Simulation summary

crystal; symmetry; system; measured; theory; mean atomic volume [Å^3/atom]
AlSb; Pmmn; -0.8% biaxial strain in the (100) plane; unstrained AlSb (F-43m): volume = 28.86 Å³/atom (diffraction); SevenNet-0 (machine-learned potential); 23.6